DFT results

## HgInGaTe<sub>4</sub> in I-4, #82
DFT (PBEsol) results
cell volume per atom: 32.5 A^3/atom

## α-Cr
DFT (PBE) results
remark: doubtful
cell volume per atom: 11.5 A^3/atom
lab value: volume = 11.99 Å³/atom (diffraction)